KGaSi in P63/mmc by PET-MAD-S 1.6 (machine-learned potential) → mean atomic volume 26.5 Å³ per atom
indium silicide (In$_2$Si) in C2/m, no. 12 by SOGGA11 → mean atomic volume 24.3 Å³ per atom
MgTiTeO6 in P312 by HSEsol → mean atomic volume 10.9 Å³ per atom
intermetallic TiAl$_4$ in R-3m, no. 166 by HSE06 → mean atomic volume 16.5 Å³ per atom
intermetallic WCo$_2$Ni in I4/mmm, no. 139 by PBEsol → mean atomic volume 11.3 Å³ per atom
In3Al3As2Sb4 in P3m1 by r2SCAN → mean atomic volume 30.0 Å³ per atom
intermetallic La$_4$Hg$_3$Zn in P4/mmm, no. 123, at 8 GPa by HSE06 → mean atomic volume 25.8 Å³ per atom
Li2SrPbBi2 in P-3m1 by SevenNet-l3i5 (machine-learned potential) → mean atomic volume 28.5 Å³ per atom
lead cadmium tin selenide (PbCdSn$_2$Se$_4$) in P2/m, no. 10, +1.5% uniaxial strain along [100] by r2SCAN → mean atomic volume 26.9 Å³ per atom
wurtzite MgS in P6$_3$mc, no. 186 by AM05 → mean atomic volume 22.7 Å³ per atom; vs experiment: MgS (Fm-3m): volume = 17.61 Å³/atom (diffraction)
In$_2$GaP$_2$Sb in Cm, no. 8 by r2SCAN → mean atomic volume 26.5 Å³ per atom
zirconium phosphide (ZrP$_2$) in P6/mmm, no. 191 by rMS-RPBEl → mean atomic volume 16.4 Å³ per atom; vs experiment: ZrP2 (Pnma): volume = 16.69 Å³/atom (diffraction)
hafnium vanadium boride (HfVB$_4$) in Pmma, no. 51, 2 + 2 superlattice by TPSS → mean atomic volume 8.9 Å³ per atom
VPd3 in Pm-3m, +2.4% biaxial strain in the (111) plane by r2SCAN (remark: not the ground state) → mean atomic volume 15.1 Å³ per atom; vs experiment: unstrained VPd3 (I4/mmm): volume = 14.34 Å³/atom (diffraction)
HfTe in Pnma by r2SCAN → mean atomic volume 23.9 Å³ per atom
barium lanthanum tantalum oxide (Ba$_2$LaTaO$_6$) in C2/m, no. 12, at 2.5 GPa by HSE06 → mean atomic volume 15.8 Å³ per atom
calcium silver sulfide (CaAg$_2$S$_2$) in I4/mmm, no. 139 by SevenNet-0 (machine-learned potential) → mean atomic volume 20.8 Å³ per atom
intermetallic WCoAl$_5$ in P4/mmm, no. 123 by optB86b-vdW → mean atomic volume 14.9 Å³ per atom
NaHgPS4 in I-4 by PBEsol → mean atomic volume 26.3 Å³ per atom
intermetallic Ta$_3$Mo$_5$ in Fmmm, no. 69 by PBEsol → mean atomic volume 16.1 Å³ per atom
YRh in P63/mmc by HSE03 → mean atomic volume 22.0 Å³ per atom; vs experiment: YRh (Pm-3m): volume = 19.77 Å³/atom (diffraction)
YAlO2S in P4mm by PBEsol → mean atomic volume 14.4 Å³ per atom
intermetallic Rb$_2$CuBi in Cmcm, no. 63 by r2SCAN → mean atomic volume 38.1 Å³ per atom
HfSTe in P3m1, no. 156 by HSE06+D3(BJ) → mean atomic volume 25.0 Å³ per atom